Computed values

Formula, Space group, System, Theory, Volume [Å³/atom], experiment
Ga3AlO6, R3, -0.8% biaxial strain in the (0001) plane, r2SCAN+D4, 9.2, -
hexagonal tin antimonide, "P-6m2, No. 187", -, MACE-MPA-0 (machine-learned potential), 27.4, SnSb (Fm-3m): volume 28.79 Å³/atom (diffraction)
trigonal Cu2InAlSe4, "P-3m1, No. 164", -, SevenNet-l3i5 (machine-learned potential), 24.8, -
cubic scandium mononitride, -, "biaxial ε_∥ = +1.6%, (001) plane", PBEsol, 11.5, unstrained ScN (Fm-3m): volume 10.94 Å³/atom (diffraction)
tetragonal Sr3CaMn2O8, "P4mm, No. 99", -, PBE+U, 12.9, -
monoclinic W3Ag, "P2/m, No. 10", -, MACE-MPA-0 (machine-learned potential), 16.1, -
rock-salt tantalum monocarbide, -, -, r2SCAN, 11.1, volume 11.04 Å³/atom (diffraction)
orthorhombic titanium monosilicide, "Cmmm, No. 65", +2% axial strain in the [100] direction, LDA, 13.8, -
monoclinic ordered Ge0.25Si0.75C, "Cm, No. 8", -, GFN1-xTB (tight binding), 11.8, -
tetragonal BaSrZr2O6, "P4/mmm, No. 123", -, PBE, 14.8, -
tetragonal Sr2RuNbO6, "P4/mmm, No. 123", "biaxial ε_∥ = -0.8%, (110) plane", PBE, 12.8, -
cubic SrBaRu2O6, "Fm-3m, No. 225", "biaxial ε_∥ = -3%, (001) plane", SevenNet-0 (machine-learned potential), 12.8, -
tetragonal Zn3S2Se, "I-4m2, No. 119", -, LAK, 21.4, -
rhombohedral TiIn3O6, "R3, No. 146", +2.4% axial strain in the [11-20] direction, SevenNet-l3i5 (machine-learned potential), 12.9, -
TaMoN2, P63/mmc, -1.5% biaxial strain in the (10-10) plane, PBE, 10.3, -
rhombohedral Ga6AlP4As3, "R3m, No. 160", -, GFN1-xTB (tight binding), 22.9, -